Calculated properties

According to r2SCAN+U, Ca2ZrMoO6 (calcium zirconium molybdenum oxide) (space group P2_1/c) has a calculated band gap of 1.46 eV.
At the r²SCAN level, intermetallic BaLaIn2Sn2 (space group P-3m1) shows a calculated band gap of 0.00 eV.
According to r²SCAN, intermetallic Sc8Ni2Ru (space group C2/m) has a calculated band gap of 0.00 eV.
According to r2SCAN+U+rVV10, K3Mn2Br3Cl4 (space group Immm) has a calculated band gap of 4.30 eV.
At the r2SCAN+U level, K2NiMo2O8 (potassium nickel molybdenum oxide) (space group Cmce) shows a calculated band gap of 3.82 eV.
At the HSE level, Li2PbO3 (lithium metaplumbate) (space group C2/c) shows a calculated band gap of 2.29 eV.
According to r²SCAN, FeRh2Ir (space group Cmmm) has a calculated band gap of 0.00 eV.
According to HSE, GdBiO4 (gadolinium bismuth oxide) (space group P2_1/c) has a calculated band gap of 2.20 eV.
According to r²SCAN, LaBS3 (space group C2/m) has a calculated band gap of 2.28 eV. Measurements on LaBS3 (Pna21) find a band gap of 3.18 eV.
At the HSE level, ordered Ba1.5Sr2.5Cu3CoO12 (space group Cm) shows a calculated band gap of 0.00 eV.
At the HSE level, CuZn2SeO6 (space group C2/c) shows a calculated band gap of 2.74 eV.
According to r²SCAN, Cs2RbRuF6 (cesium rubidium ruthenium fluoride) (space group Fm-3m) has a calculated band gap of 0.80 eV.
At the HSE level, CeZrSe4 (cerium zirconium selenide) (space group C2/m) shows a calculated band gap of 1.53 eV.
At the HSE level, BaC2 (space group C2/c) shows a calculated band gap of 3.25 eV.
At the HSE level, C8H18Cl6N10P6 (space group P-1) shows a calculated band gap of 5.03 eV.
According to HSE, Bi2ZnSe4 (bismuth zinc selenide) (space group C2/m) has a calculated band gap of 1.48 eV.
According to HSE, Fr2PtI6 (francium platinum iodide) (space group Fm-3m) has a calculated band gap of 1.24 eV.
According to r²SCAN, CuMn3Sn2S8 (space group R3m) has a calculated band gap of 0.00 eV.
According to HSE, NbO2 (niobium dioxide) (space group P2_1/c) has a calculated band gap of 0.76 eV. Experiment gives NbO2 (I41/a) a band gap of 0.88 eV.
At the HSE level, Ca2YNpN4 (calcium yttrium neptunium nitride) (space group P2/m) shows a calculated band gap of 1.72 eV.
At the r²SCAN level, intermetallic Y4ZrPd15 (space group P4/mmm) shows a calculated band gap of 0.00 eV.
At the HSE level, NiVSe2 (nickel vanadium selenide) (space group P2_1/c) shows a calculated band gap of 0.80 eV.
At the HSE level, Cs3SrCu2(SCN)7 (space group I-42m) shows a calculated band gap of 4.42 eV.
At the HSE level, La6CmO12 (space group R-3) shows a calculated band gap of 1.79 eV.